Simulation summary

Compound & Space group & Case & Theory & Cell volume per atom [Å3/atom] & experimental value \\
\hline
Si2C3 & I-4m2 & -1.2% uniaxial strain along [001] & DFT (r2SCAN) & 9.4 & - \\
Ti3Co3Ge2Si & P-6 & +3.6% uniaxial strain along [1-100] & MACE-MPA-0 (machine-learned potential) & 13.7 & - \\
LiCaAgAl & F-43m & at 5 GPa & DFT (PBE) & 18.4 & - \\
LaYO3 & P3m1, no. 156 & under uniaxial strain of +1.5% in the [0001] direction & SCAN & 15.0 & - \\
CdHgSeTe & R3m & - & MACE-MPA-0 (machine-learned potential) & 33.6 & - \\
Ni & Im-3m & - & DFT (PBE) & 11.0 & Ni (Fm-3m): volume 10.94 Å³/atom (diffraction) \\
ScCuOTe & Pmm2, no. 25 & - & optB88-vdW & 18.4 & - \\
HfTi2VO8 & Pmmm, no. 47 & under uniaxial strain of -1% in the [001] direction & DFT (PBE) & 11.0 & - \\
LiAuTe & Fddd, no. 70 & under uniaxial strain of -3% in the [010] direction & DFT (PBE) & 26.8 & - \\
LiVF3 & R-3, no. 148 & - & DFT (PBEsol) & 10.1 & - \\
MoNbAl4 & P2, no. 3 & - & r2SCAN+D3(BJ) & 15.7 & - \\
AgZr2 & I4/mmm, no. 139 & - & DFT (PBE) & 21.5 & volume 21.08 Å³/atom (diffraction) \\
SiO2 & P6222 & - & WC & 13.9 & volume 13.23 Å³/atom (diffraction) \\
GeSiCSn & Pmm2 & at 4 GPa & PET-MAD-S 1.6 (machine-learned potential) & 17.4 & - \\
InGaPSb & Pmm2 & -2.4% biaxial strain in the (100) plane & vdW-DF-cx & 26.8 & - \\
K4NaCl5 & I4/m & at 2 GPa & MACE-MPA-0 (machine-learned potential) & 28.0 & - \\
MnPS3 & C2/m, no. 12 & under uniaxial strain of +1.5% in the [010] direction & rev-vdW-DF2 & 20.1 & - \\
clinopyroxene NaTiSi2O6 & - & - & MACE-MPA-0 (machine-learned potential) & 11.4 & volume 10.94 Å³/atom (260 K, diffraction) \\
BaPbHf2O6 & Amm2, no. 38 & - & MACE-MPA-0 (machine-learned potential) & 14.8 & - \\
W3Mn3B4 & Amm2, no. 38 & - & MACE-MPA-0 (machine-learned potential) & 10.0 & - \\
MgGe2PbO5 & P3m1 & at 1 GPa & rVV10 & 14.7 & - \\
Ga2AlNSb2 & I-4m2, no. 119 & ε_biax = -2% in the (110) plane & PET-MAD-S 1.6 (machine-learned potential) & 21.7 & - \\
cubic perovskite BaNbO3 & - & - & DFT (PBE) & 14.1 & volume 13.18 Å³/atom (diffraction) \\
ordered Ge0.5Si2.5N4 & Pm, no. 6 & under uniaxial strain of +1% in the [010] direction & PET-OMAD-S (machine-learned potential) & 10.8 & - \\